When ZrS2 [No. 29] is calculated with GFN1-xTB (tight binding), the bulk modulus K is 71 GPa. Measurements on ZrS2 (P-3m1) find a bulk modulus of 32.7 GPa (powder, synchrotron XRD without pressure medium).

We ran PET-OMAD-S (machine-learned potential) on Sc2YAlN4 [No. 123] and found that its bulk modulus K is 184 GPa.

When Mg3CdO4 [P2/m] (on the lattice of Mg3ZnO4) is calculated with SevenNet-0 (machine-learned potential), the bulk modulus K is 201 GPa.

We ran SevenNet-l3i5 (machine-learned potential) on Cd2InGaO5 [P63/mmc] and found that its bulk modulus K is 130 GPa.

We ran DFT-LDA on rock-salt BaSe [No. 225] and found that its bulk modulus K is 45 GPa. In experiments on it, the bulk modulus is 36 GPa (NaCl type, mean cation polyhedral modulus, equals crystal's by symmetry).

When Cu2GaN2I [I-4m2] is calculated with BLYP, the bulk modulus K is 92 GPa.

We ran GFN1-xTB (tight binding) on zinc-blende GaP [No. 216] and found that its bulk modulus K is 69 GPa. When it is measured, the bulk modulus is 88 GPa (293 K).

When BiScAl2O6 [No. 14] is calculated with SevenNet-0+D3(BJ) (machine-learned potential), the bulk modulus K is 128 GPa.

When NbTi [Pm-3m] is calculated with PET-OMAD-S (machine-learned potential), the bulk modulus K is 116 GPa.

When IrCu [No. 187] is calculated with GGA-PBEsol, the bulk modulus K is 267 GPa.

We ran GGA-PBEsol on cubic CsCdCl3 [Pm-3m] and found that its bulk modulus K is 36 GPa.

We ran MACE-MPA-0 (machine-learned potential) on MgBe3O4 [No. 156] and found that its bulk modulus K is 162 GPa.